Calculated properties

ordered In0.8Al0.2P (space group Cm), uniaxial strain ε = -1.5% along [010] / PET-MAD-S 1.6 (machine-learned potential) / volume: 24.4 Å³/atom
LiAg3Br4 (space group C2/m) / DFT-PBE / volume: 24.2 Å³/atom
AlSb (space group Pa-3) / PET-MAD-S 1.6 (machine-learned potential) / volume: 27.0 Å³/atom; vs observed: AlSb (F-43m): volume 28.86 Å³/atom (diffraction)
Mg2Zn3CdO6 (space group Cm), +1.5% uniaxial strain along [010] / DFT-PBEsol / volume: 12.6 Å³/atom
Si2CGe (space group P3m1) / GFN1-xTB (tight binding) / volume: 16.6 Å³/atom
ScTi3N4 (space group Pm-3m), -2% (001) biaxial strain / GFN1-xTB (tight binding) / volume: 9.1 Å³/atom
ordered Si0.5Ge0.25Sn0.25 (space group R3m) / GFN1-xTB (tight binding) / volume: 24.6 Å³/atom
HgLu2O4 (space group I4/mmm) / DFT-PBEsol / volume: 15.1 Å³/atom
ordered Ge0.25Si0.75 (space group P3m1), uniaxial strain ε = +1.6% along [0001] / DFT-r2SCAN / volume: 21.0 Å³/atom
Zn4Se3O (space group Cm) / DFT-PBEsol / volume: 19.4 Å³/atom
CaSrF2I2 (space group R-3m) / DFT-PBEsol / volume: 27.9 Å³/atom
AgCuSn (space group I4mm), under an applied pressure of 8 GPa / DFT-r2SCAN / volume: 16.5 Å³/atom
CdBiO2Cl (space group P21/m) / PBE+D3(BJ) / volume: 19.1 Å³/atom; vs observed: volume 18.65 Å³/atom (293 K, diffraction)
ordered ZnS0.5Se0.5 (space group P-4m2), -1% (001) biaxial strain / DFT-PBE / volume: 21.7 Å³/atom
titanium orthosilicate (space group F-43m), under an applied pressure of 3 GPa / DFT-PBEsol / volume: 20.1 Å³/atom
GeS (space group R3m), -1.5% biaxial strain in the (0001) plane / MACE-MPA-0 (machine-learned potential) (remark: doubtful: it relaxed to a cell whose proportions differ from the given one's by over 8%) / volume: 20.9 Å³/atom; vs observed: unstrained GeS (Pnma): volume 20.48 Å³/atom (diffraction)
HfMoO4F2 (space group Pmmm) / PET-OMAD-S (machine-learned potential) / volume: 15.5 Å³/atom
wurtzite MgTe (space group P63mc) / MACE-MPA-0 (machine-learned potential) / volume: 34.5 Å³/atom; vs observed: volume 32.42 Å³/atom (diffraction)
Ruddlesden-Popper strontium orthostannate (space group I4/mmm), -2.4% (100) biaxial strain / DFT-PBE / volume: 15.2 Å³/atom
GePbC2 (space group P-6m2) / DFT (LDA) / volume: 16.9 Å³/atom
MnCo2 (space group P-3m1), under an applied pressure of 5 GPa / DFT-r2SCAN / volume: 9.9 Å³/atom
BaSrHf2O6 (space group P4/mmm), +1% uniaxial strain along [001] / DFT-PBE / volume: 14.5 Å³/atom
ordered Zr0.25Hf0.75Si (space group Pmm2) / DFT-PBEsol / volume: 17.1 Å³/atom
La2FeCoSi2 (space group P-4m2), -1.5% (100) biaxial strain / DFT-PBE / volume: 19.6 Å³/atom